DFT results

Crystal & Symmetry & Case & experiment & Functional & Volume [Å³ per atom] \\
\hline
Zn$_{3}$S$_{2}$Se & Cc & - & - & PET-OMAD-S (machine-learned potential) & 20.2 \\
rock-salt KCl & Fm-3m & - & volume = 30.94 Å³/atom (diffraction) & SevenNet-0 (machine-learned potential) & 32.3 \\
CdB$_{4}$Sn & Pmmm & - & - & DFT-PBEsol & 11.4 \\
Ga2AlAs3 & Imm2 & +1.6% biaxial strain in the (001) plane & - & PBE+D3(BJ) & 23.5 \\